Ti2SrPbO6 (P4/mmm, #123); PBEsol; formation energy from the elements -2.79 eV per atom
WO3 (tungstia) (Pm-3m, #221), (110) plane strained biaxially by +1.6%, remaining dimensions unchanged; WC; lowest zone-centre optic mode frequency (negative when imaginary) -320.5 1/cm
NiAs-type nickel sulphide, +2.4% isotropic strain within the (11-20) plane; r2SCAN (remark: doubtful); ⟨vF⟩ 3.434 10⁵ m/s
ordered InAg2Cl2.5Br0.5 (P3m1, #156), +2% isotropic strain within the (10-10) plane; PBE; calculated Eg 1.36 eV
MnRu2Ba3O9 (P6_3/mmc, #194); PBE+U; formation energy from the elements -2.38 eV per atom
ordered ZnS0.2Te0.8 (R3m, #160); PBEsol; average electron effective mass 0.11 m0
WC-type molybdenum monophosphide, -0.8% isotropic strain within the (0001) plane; PBE (remark: without LO-TO splitting); maximum zone-center phonon frequency (no LO-TO splitting) 402 1/cm [experimental value: unstrained MoP (P-6m2): highest zone-centre phonon = 409 cm⁻¹ (single crystal, Raman at room temperature)]
Al9Ru2 (P2_1/c, #14), P = 6 GPa; optB86b-vdW; DOS within ~0.4 eV of EF 0.371 states/eV per atom
orthorhombic nickel monosilicide (Pnma, #62); GFN1-xTB (tight binding) (remark: doubtful: it relaxed to a cell whose proportions differ from the given one's by over 8%); atomic volume 13.9 Å³/atom [experimental value: volume = 12.10 Å³/atom (diffraction)]
rock-salt SnAs (Fm-3m); PW91; ⟨vF⟩ 13.81 10⁵ m/s
Al4Se3S (P3m1); r2SCAN+rVV10; calculated minimum vertical band gap 2.719 eV
cubic rubidium lead trichloride; GW (G₀W₀@PBE); calculated minimum vertical band gap 3.382 eV